Calculations on PbSnSe2 (space group R-3m) with r2SCAN+rVV10 yield a total magnetic moment per atom of 0.0 μ_B/atom. Calculations on orthorhombic RuLu₂CF₂ (space group #71) with r2SCAN+rVV10 yield a density of 9.94 g/cm³, a signed distance to the hull of all other phases (positive above) of 50 meV atom⁻¹, a cohesive energy of the solid of 6.45 eV per atom and an electronic density of states at the Fermi level N(E_F) of 0.21 per eV per atom. Calculations on hexagonal Cu₂Ba₂I (space group #187) with DFT (PBEsol) yield an electron-phonon resistivity at 300 K of 56 uOhm cm. With DFT (r2SCAN), we obtain for AcSbTe (space group I4/mmm) a formation energy per atom of -1.5 eV per atom. With DFT (r2SCAN), we obtain for MnSiP (space group Aea2) a formation energy per atom of -0.2 eV per atom. Calculations on monoclinic ordered Sn₀.₅Ge₀.₅F₂ (space group #4) with DD-r2SCANH with spin-orbit coupling yield a calculated VBM–CBM gap of 6.0 eV. With DFT (r2SCAN), we obtain for MnPdGe (space group P-62m) a cell volume per atom of 15 A^3/atom. When it is measured, the volume is 15.17 Å³/atom (diffraction). Calculations on trigonal MgMo₂CH₄ (space group #164) with DFT (r2SCAN) yield a calculated VBM–CBM gap of 0.0 eV.